{"formula": "Ti4Sn14IrTaO40", "sg": "P-1", "xc": "G0W0 with spin-orbit coupling", "calculated energy band gap [eV]": 2.13}
{"formula": "KCu14Ag3", "sg": "P-3m1", "xc": "r2SCAN", "calculated energy band gap [eV]": 0.00}
{"formula": "Cu2Al2TeSe3", "sg": "Fmm2", "xc": "HSE06+D3", "calculated energy band gap [eV]": 1.83}
{"formula": "Co3NiGe4", "sg": "R3", "xc": "r2SCAN", "calculated energy band gap [eV]": 0.00}
{"formula": "W2TeS3", "sg": "P3m1", "xc": "HSE06", "calculated energy band gap [eV]": 0.85}
{"formula": "SrCaTi2O6", "sg": "Pmc21", "xc": "HSE06", "calculated energy band gap [eV]": 3.88}
{"formula": "Sr16Ca7AlNbW7O48", "sg": "P1", "xc": "r²SCANh", "calculated energy band gap [eV]": 4.16}
{"formula": "Cs6LiGa4NbS12", "sg": "C2", "xc": "HSE06", "calculated energy band gap [eV]": 3.54}
{"formula": "RbY2AsTe2", "sg": "P63/mmc", "xc": "HSE06", "calculated energy band gap [eV]": 0.88}
{"formula": "PbZnO2", "sg": "P-3m1", "xc": "HSE06", "calculated energy band gap [eV]": 3.69}
{"formula": "RbB5C", "sg": "P4/m", "xc": "HSE06", "calculated energy band gap [eV]": 1.78}
{"formula": "ScAs5O14", "sg": "P21", "xc": "r2SCAN", "calculated energy band gap [eV]": 2.81}
{"formula": "Cs16Ag7In8GaCl48", "sg": "Fm-3m", "xc": "HSEsol", "calculated energy band gap [eV]": 2.19}
{"formula": "MgNi8Zn11Ge4", "sg": "P1", "xc": "r²SCAN+rVV10", "calculated energy band gap [eV]": 0.00}
{"formula": "SnGe7", "sg": "P63mc", "experiment": "SnGe7 (alloy, Fd-3m): band gap = 0.46 eV (film, 295 K, photoluminescence peak)", "xc": "HSE06", "calculated energy band gap [eV]": 0.11}
{"formula": "LiMg2AgAs2", "sg": "I-42d", "xc": "HSE06", "calculated energy band gap [eV]": 1.36}
{"formula": "ZnBeF4", "sg": "P3121", "xc": "HSE06", "calculated energy band gap [eV]": 7.98}
{"formula": "InTeS", "sg": "P21/c", "xc": "HSE06", "calculated energy band gap [eV]": 0.49}
{"formula": "MoZn4In7Sn4Sb15I", "sg": "P1", "xc": "HSE06", "calculated energy band gap [eV]": 0.62}
{"formula": "WO2Cl2", "sg": "Cc", "experiment": "band gap = 2.8 eV (UV-vis diffuse reflectance)", "xc": "HSE06", "calculated energy band gap [eV]": 3.25}
{"formula": "BeSiAs2", "sg": "P-4m2", "xc": "DD-RSH-CAM with spin-orbit coupling", "calculated energy band gap [eV]": 1.18}
{"formula": "half-Heusler NbIrSn", "xc": "r2SCAN", "calculated energy band gap [eV]": 0.87}
{"formula": "TaTe2Cl6", "sg": "P-1", "xc": "G0W0 with spin-orbit coupling", "calculated energy band gap [eV]": 1.86}
{"formula": "BiCuCl4", "sg": "P21/c", "xc": "HSE06", "calculated energy band gap [eV]": 3.18}
{"formula": "Sr3CuO2(O2)2", "sg": "P21/c", "xc": "r²SCAN+U+rVV10", "calculated energy band gap [eV]": 1.82}
{"formula": "Rb2CaCdF6", "sg": "P4/mbm", "xc": "DD-r²SCANH with spin-orbit coupling", "calculated energy band gap [eV]": 9.45}
{"formula": "MgAl2O4", "sg": "Imma", "xc": "HSE06", "calculated energy band gap [eV]": 6.71}
{"formula": "Sc23SnSe24S24", "sg": "P-1", "xc": "r2SCAN", "calculated energy band gap [eV]": 0.25}
{"formula": "Na2SeS", "sg": "P-3m1", "xc": "HSE06", "calculated energy band gap [eV]": 1.79}
{"formula": "Hf5Sb4", "sg": "P63/mcm", "xc": "r2SCAN", "calculated energy band gap [eV]": 0.00}
{"formula": "CsAlSi4Te10", "sg": "I-4", "xc": "an optimally tuned hybrid with spin-orbit coupling", "calculated energy band gap [eV]": 2.98}
{"formula": "Cu2HfI6", "sg": "Pc", "xc": "DD-r²SCANH with spin-orbit coupling", "calculated energy band gap [eV]": 2.81}